Calculated properties

Experimentally, bulk Ni (Fm-3m) has a band gap of 0 eV (a metal, no gap). With DFT (LDA), we obtain for the (111) surface of Ni in Fm-3m (7.9 Å film) a theoretical E_gap of 0.00 eV.

Experimentally, AgGa0.5In0.5Te2 (alloy, I-42d) has a band gap of 1.14 eV (film, optical absorption). Calculations on Ag2InGaTe4 in I-4 with PBE+D3(BJ) yield a theoretical E_gap of 0.27 eV.

Calculations on monoclinic ordered CdSe0.5S0.5 in Cm, #8 with HSE06@PBE yield a theoretical E_gap of 1.54 eV.

With DFT-PBEsol, we obtain for the (11-20) surface of Ga2In3As5 in R3m (6.3 Å film) a theoretical E_gap of 0.32 eV.

Calculations on the orthorhombic AgTlSe(010) surface in Pnma, #62 (film thickness 4.6 Å) with DFT-PBEsol yield a theoretical E_gap of 0.63 eV.

As measured, NaCl (Fm-3m) has a band gap of 9.0 eV. Calculations on rock-salt NaCl with PBE+rVV10L yield a theoretical E_gap of 4.92 eV.

With DFT-PBEsol, we obtain for hexagonal AlVC2 in P63mc, #186 a theoretical E_gap of 0.55 eV.

Calculations on trigonal ordered TlAlPSb0.75As0.25 in P3m1, #156 with DFT (r2SCAN) yield a theoretical E_gap of 0.00 eV.